Simulation summary

GeSiN$_{2}$O [P2$_{1}$, #4], (001) in-plane biaxial strain of -2.4% by LDA -> volume per atom 12.2 Å3/atom
Zr$_{10}$CrSb$_{5}$ [I422, #97], uniaxially strained by +1% along [110] by PET-OMAD-S (machine-learned potential) -> volume per atom 21.1 Å3/atom
silicon dioxide [C222$_{1}$, #20], (001) in-plane biaxial strain of -1% by CHGNet 0.3.0 (machine-learned potential) -> volume per atom 15.7 Å3/atom [measured: unstrained SiO2 (C2221): volume 15.08 Å³/atom (diffraction)]
CuAl$_{3}$ [P4/mmm, #123] by PET-OMat-S (machine-learned potential) -> volume per atom 14.9 Å3/atom
Mn$_{2}$Fe$_{2}$CoNi$_{3}$ [P4mm, #99], (001) in-plane biaxial strain of +3% by PBEsol -> volume per atom 10.8 Å3/atom
Ge$_{2}$BiSb$_{3}$Te$_{8}$ [R3m, #160], (0001) in-plane biaxial strain of -1.5% by optB88-vdW -> volume per atom 33.1 Å3/atom
Pb$_{5}$C$_{3}$Ge$_{2}$ [R3m, #160] by PBE -> volume per atom 24.0 Å3/atom
Ni$_{6}$Al$_{2}$BiSb [Pmm2, #25] by PBEsol -> volume per atom 14.5 Å3/atom
CoSe [P63/mmc], +1% uniaxial strain along [0001] by PBEsol -> volume per atom 14.0 Å3/atom [measured: unstrained CoSe (P63/mmc): volume 15.12 Å³/atom (diffraction)]
Fe$_{3}$Co$_{3}$Pb$_{2}$C$_{2}$ [Pmmm, #47], (100) in-plane biaxial strain of +0.5% by SevenNet-0 (machine-learned potential) -> volume per atom 12.1 Å3/atom
ThCr2Si2-type YIr$_{2}$Si$_{2}$, under 9 GPa pressure by r2SCAN -> volume per atom 15.7 Å3/atom [measured: YIr2Si2 (P4/nmm) at ambient pressure: volume 16.12 Å³/atom (293 K, diffraction)]
Bi1 Fe2 O6 Ti1 [R3, no. 146] by PET-OMat-S (machine-learned potential) -> volume per atom 12.2 Å3/atom
MnFe2Ge2 [Pbcm] by PBE -> volume per atom 13.4 Å3/atom
Ga$_{3}$As$_{2}$Sb [I$\bar{4}$m2, #119] by r2SCAN -> volume per atom 24.7 Å3/atom
PbSi$_{2}$C$_{2}$Sn [P3m1, #156], (0001) in-plane biaxial strain of +0.75% by rev-vdW-DF2 -> volume per atom 17.1 Å3/atom
IrCo [P6$_{3}$/mmc, #194] by PET-OMat-S (machine-learned potential) (remark: not the ground state) -> volume per atom 12.9 Å3/atom